| Crystal | Symmetry | System | measured | Method | Cell volume per atom [Å^3/atom] |
|---|---|---|---|---|---|
| BiInRb2I6 | R3 | at 3 GPa | - | PBEsol | 38.2 |
| NbTaZr2Ge2 | P-4m2 | - | - | r2SCAN | 18.7 |
| RhPSe | P2_13 | - | - | vdW-DF2 | 18.8 |
| Hg3CdMgO5 | P1 | - | - | r²SCAN+rVV10 | 15.3 |
| lead(IV) oxide | C2/m | - | PbO2 (P42/mnm): volume = 13.88 Å³/atom (diffraction) | SevenNet-0 (machine-learned potential) | 15.6 |
| GaAlIn2NSb3 | Pmm2 | - | - | LDA | 25.4 |
| In2Cu2MgS5 | Cm | - | - | PET-OMat-S (machine-learned potential) | 22.0 |
| Mg4As2O | I4/mmm | - | - | r2SCAN | 16.4 |
| W2Cr | C2/m | - | - | vdW-DF3-opt1 | 14.4 |
| ordered AuBr1.5Cl0.5 | Pm | at 8 GPa | - | rVV10 | 22.0 |
| gallium(II) sulfide | R3m | - | GaS (P63/mmc): volume = 21.57 Å³/atom (diffraction) | LDA | 20.6 |
| orthorhombic mercury oxide | - | - | volume = 16.07 Å³/atom (diffraction) | rVV10 | 17.1 |
| rock salt cadmium(II) sulfide | - | +3% uniaxial strain along [001] | unstrained CdS (F-43m): volume = 24.81 Å³/atom (diffraction) | PBEsol+D3(BJ) | 19.2 |
| Pd5Sr | P6/mmm | - | volume = 18.37 Å³/atom (diffraction) | PET-OMAD-S (machine-learned potential) | 18.1 |
| A15 niobium-germanium | Pm-3n | -0.75% uniaxial strain along [110] | unstrained Nb3Ge (Pm-3n): volume = 17.25 Å³/atom (diffraction) | r2SCAN | 17.0 |
| Fr6H2BrCl3 | Cm | +3% biaxial strain in the (100) plane | - | PET-MAD-S 1.6 (machine-learned potential) | 42.0 |